At the PBEsol level, YZrAl (P4/nmm) shows an incompressibility of 71 GPa.
At the HSE12s level, Ga2InB2Sb5 (R3m) shows a cell volume per atom of 25.4 Å³/atom.
At the PBEsol level, ZnLa2BaSe5 (I4/mcm) shows a cell volume per atom of 26.2 Å³/atom.
At the PBEsol level, CuLi3Cl4 (R3m) shows an electron effective mass m* of 0.43 m0.
At the HSE06 level, PtCoW (Imm2) (-2% [010] uniaxial strain) shows a density of states within about 0.2 eV of the Fermi energy of 0.468 states/eV per atom, a mean carrier speed at the Fermi energy of 6.230 10⁵ m/s, a total energy per atom referenced to zero strain of 3.745 meV/atom and a uniaxial stress (+ tensile, − compressive) of -4.213 GPa.
At the HSE06 level, Hg2Pt3 (P-3m1) shows a density of states within about 0.2 eV of the Fermi energy of 0.464 states/eV per atom.
At the HISS level, RhIr (P-6m2) shows a density of states within about 0.2 eV of the Fermi energy of 1.077 states/eV per atom and a mean carrier speed at the Fermi energy of 5.387 10⁵ m/s.
At the TM level, Ba2TaSnO6 (P4/mmm) (+0.75% uniaxial strain along [110]) shows a density of states within about 0.2 eV of the Fermi energy of 0.108 states/eV per atom, a total energy per atom referenced to zero strain of 0.444 meV/atom and a uniaxial stress (+ tensile, − compressive) of 1.543 GPa.
According to r2SCAN+D3(BJ), ordered In0.2Ga0.2Al0.6N (R3m) has a mean high-frequency relative permittivity of 5.074 and a directionally averaged long-wavelength refractive index of 2.253.
According to PBEsol, GaRhRuHf (F-43m) (remark: without LO-TO splitting) has a highest optical phonon frequency at Γ of 214 1/cm.
According to PBEsol, MgAg2SnSe4 (I-42m) (remark: without LO-TO splitting) has a highest optical phonon frequency at Γ of 274 1/cm.
According to HSE06+D3, AlCl2I (C2/m) (remark: doubtful: it relaxed to a cell whose proportions differ from the given one's by over 8%; without LO-TO splitting) has a highest optical phonon frequency at Γ of 554 1/cm.
At the WC level, LiLaO2 (P63/mmc) shows a cell volume per atom of 17.8 Å³/atom.
According to PBEsol+SOC, ZrGe5O3 (P31m) has a density of states within about 0.2 eV of the Fermi energy of 0.487 states/eV per atom.
At the HSE06 level, ordered Zr0.25Ti0.75TaSi (I4mm) shows a density of states within about 0.4 eV of the Fermi energy of 0.366 states/eV per atom, a highest Γ-point phonon frequency of the simulation cell of 413.1 1/cm and a formation energy referenced to the P4/nmm phases of ZrTaSi and TiTaSi of 14.89 meV/atom.
In experiments on unstrained Ag (Fm-3m), the band gap is 0 eV (a metal, no gap). According to HSE06, fcc silver (+2% [110] uniaxial strain) has a calculated bandgap of 0.00 eV.
According to r²SCAN, AlIn5NP5 (Cm) has a mean nearest-neighbour distance of In of 2.346 Å.
At the r²SCAN level, AlIrHfCa (F-43m) (remark: doubtful: two programs disagree under PBEsol) shows a harmonic mean of the directional hole effective masses of 0.641 m0.
At the HSE06 level, CsOsF6 (R-3) (+1.5% uniaxial strain along [1-100]) shows a maximum local spin moment of 1.728 μ_B, a total energy per atom referenced to zero strain of 0.175 meV/atom and a uniaxial stress (+ tensile, − compressive) of 0.252 GPa.
According to r²SCAN, Ga3Al2N3P2 (R3m) has a density of states within about 0.2 eV of the Fermi energy of 0.056 states/eV per atom.
According to HSE06, ordered In0.4Al0.6As0.4Sb0.6 (R3m) (remark: without LO-TO splitting) has a highest optical phonon frequency at Γ of 362 1/cm.
According to HSE06, ordered Al0.5In0.5GaS2Se (P1) (+2.4% [010] uniaxial strain) has a longest Se–neighbour distance in the first coordination sphere of 2.504 Å and an average transverse strain of -0.471 %.
According to r2SCAN+SOC, Ag2ZnTiS4 (I-4) has a harmonic mean of the directional hole effective masses of 1.072 m0.
According to SCAN, Al3Ti4 (P6/mmm) has a formation enthalpy of -0.39 eV atom⁻¹.
According to PBEsol, ZrSc2O (Cmmm) has a cell volume per atom of 17.0 Å³/atom.
According to PBEsol, zinc-blende beryllium sulfide (+1.5% isotropic strain within the (001) plane) has a total energy per atom referenced to zero strain of 3.026 meV/atom and an average in-plane normal stress (+ tensile, − compressive) of 2.450 GPa.
At the rVV10 level, SnGaAlI6 (R3) shows a harmonic mean of the directional hole effective masses of 1.452 m0, a G_VRH of 6.49 GPa, a polycrystalline Young's modulus (Hill) of 16.74 GPa, a single-crystal elastic constant C11 of 26.06 GPa, a single-crystal elastic constant C12 of 8.86 GPa and a single-crystal elastic constant C13 of 7.38 GPa.
According to HSE06, ZnSiO3 (R3c) has a calculated bandgap of 5.83 eV.
According to PET-OMat-S+D3(BJ) (machine-learned potential), In3PSb2 (P3m1) has a single-crystal elastic constant C44 of 14.70 GPa, a νH of 0.327, a Vickers hardness (empirical model) of 2.624 GPa, an aggregate compressional wave velocity VP of 3.539 km s⁻¹, an aggregate shear-wave velocity VS of 1.796 km s⁻¹ and an elastic Debye temperature θD of 189.2 K.
At the r²SCAN level, Sc2Ba2O5 (P4/mmm) (under 6 GPa pressure) shows a lowest zone-center optical phonon frequency (negative if imaginary) of 94.18 1/cm.
At the HSE06+BSE level, MgZrN2 (R-3m) (-1% biaxial strain in the (0001) plane) shows a RI at 589 nm (incl. excitons) of 3.176.
According to LDA, Ge2PtSe2S4 (Cm) (remark: doubtful: it includes the strain energy of another functional's geometry) has a formation enthalpy of -0.39 eV atom⁻¹.